First-principles data

crystal & symmetry & system & functional & mean atomic volume [Å^3/atom] & expt. \\
\hline
SiTe & P6$_{3}$/mmc, hexagonal & - & r2SCAN+rVV10 & 24.6 & - \\
rock-salt GaN & Fm-3m & - & DFT-r2SCAN & 9.4 & GaN (P63mc): volume 11.52 Å³/atom (diffraction) \\
SrNiSeO$_{6}$ & P312, trigonal & - & DFT-r2SCAN & 12.3 & - \\
half-Heusler TiPtGe & F$\bar{4}$3m, cubic & -1.6% biaxial strain in the (001) plane & DFT-PBEsol & 17.0 & - \\